Within r2SCAN+U, GaSbO4 [Cmmm] is found to have a 4-phonon to total scattering rate ratio τ_4ph⁻¹/τ_tot⁻¹ for heat-carrying modes (phonon BTE, r2SCAN+U, 300 K) of 4.3 %.
Within HSE06 hybrid DFT, OsInCa2O6 [P2_1/c] is found to have a theoretical band gap of 2.36 eV.
Within r2SCAN meta-GGA, Mg2K2Si2O7 [P-31m] is found to have an average volume per atom of 11.3 Å^3/atom.
Lu2BaO4 [Pnma] was studied in HSE06 hybrid DFT, where its 300 K lattice thermal conductivity (LTC) along a from the Peierls–Boltzmann equation using HSE06 equals 4.79 W/(m·K), its lattice thermal conductivity along the b axis at room temperature from the Boltzmann transport equation with HSE06 equals 10.12 W/(m·K), its κL,c (300 K, BTE, HSE06) equals 4.21 W/(m·K), its κ-weighted median phonon MFP (HSE06, BTE, 300 K) equals 37.8 nm, its isotopically pure mean κL at room temperature (HSE06, BTE) equals 6.39 W/(m·K) and its relative weight of the four-phonon channel in the scattering of phonons that carry heat, from HSE06-based Boltzmann transport at room temperature equals 4.9 %.
Within r2SCAN+rVV10, Tl2P2S6 [Immm] is found to have an average volume per atom of 24.2 Å^3/atom. Experiment gives it a volume of 24.65 Å³/atom (diffraction).
Within r2SCAN meta-GGA, the (102) surface of RuTmPO [P4/nmm] is found to have an E_vac − EF of 4.20 eV.
Within r2SCAN meta-GGA, the (001) surface of RuLaCa2O6 [Pc] (remark: may be polar) is found to have a γ_surf of 1.25 J/m^2.
Within r2SCAN meta-GGA, double perovskite CrMn2SbO6 is found to have a total magnetic moment per atom of 0.00 μB/atom.
K2Zn3SiAs4 [Ibam] (temperature: 300) was studied in r2SCAN meta-GGA, where its lattice thermal conductivity along the c axis at room temperature (BTE, r2SCAN) equals 0.66 W/(m·K).
InGa3Sb4 [P-43m] was studied in r2SCAN+rVV10, where its total magnetic moment per atom equals 0.00 μB/atom.
SnCdAg2Te3S [P1] was studied in r2SCAN meta-GGA, where its total magnetic moment per atom equals 0.00 μB/atom.
Within r2SCAN meta-GGA, Rh2LaGe2 [I4/mmm] is found to have an average volume per atom of 18.7 Å^3/atom.
Within r2SCANh, ilmenite TiCdO3 [R-3] is found to have an average volume per atom of 11.7 Å^3/atom. When it is measured, the volume is 11.85 Å³/atom (diffraction).
Within PBEsol+U+V (U and V by linear response), V3MoO6 [R3] (element: V) is found to have an energy gap at the PBEsol+U+V level of 2.38 eV.
AlInSb2 [I-42d] (temperature: 900, bands: hse06, carriers: holes, doping: 19) was studied in perturbation theory (r2SCAN), where its high-frequency dielectric constant used as input to AMSET equals 12.0.
Within r2SCAN meta-GGA, AlNbTi2 [Cmcm] is found to have a relative spread of the superconducting gap over the Fermi surface (r2SCAN, with any SOC correction) of 67 %, a London magnetic penetration depth of the defect-free crystal (r2SCAN plus any SOC correction) of 85 nm, a clean-limit coherence length of 246 nm, a λ × mean-squared phonon energy from r2SCAN (SOC correction included, if any) of 247 meV² and a logarithmic average phonon frequency ω_log in r2SCAN, including any spin-orbit correction of 20.1 meV.
orthorhombic ScLaO3 [Pnma] was studied in HSE06 hybrid DFT, where its theoretical band gap equals 5.85 eV. Experimentally, it has a band gap of 6.0 eV (onset of optical conductivity).
alpha-NaVO3 [C2/c] was studied in HSE06 hybrid DFT, where its theoretical minimum direct energy gap equals 4.90 eV. As measured, NaVO3 (C2/c) has a band gap of 3.1 eV (powder, 295 K, diffuse reflectance).
Within r2SCAN+rVV10, Rh2KAs2 [I4/mmm] is found to have a modulus of rigidity of 35 GPa and a modulus of elasticity of 87 GPa.
Within r2SCAN+rVV10, the (131) surface of Cu5Si2 [Cmcm] is found to have an E_vac − EF of 4.61 eV.
La4Ba3O9 [R3] was studied in r2SCAN meta-GGA, where its hydrostatic piezoelectric charge coefficient equals 3.5 pC/N, its lowest eigenvalue of the piezoelectric strain tensor d_3jk (field along polar axis 3) equals -2.2 pC/N, its largest shear piezoelectric strain constant equals 11.0 pC/N and its k²_max (thickness-shear mode) equals 1.5 %.
Hg5Tm [Cmmm] was studied in r2SCAN meta-GGA, where its formation enthalpy equals -0.24 eV atom⁻¹.
Within r2SCAN meta-GGA, PdKP [P2_13] is found to have a volumetric mass density of 4.28 g/cm^3, a ΔE vs. competing phases of 11 meV per atom, an atomization energy per atom of 3.35 eV atom⁻¹ and a density of states at the Fermi level of 0.217 per eV per atom.
Within HSE06 hybrid DFT, TeSe5 [C2] is found to have a theoretical minimum direct energy gap of 1.49 eV and a theoretical E_gap with SO coupling of 1.32 eV.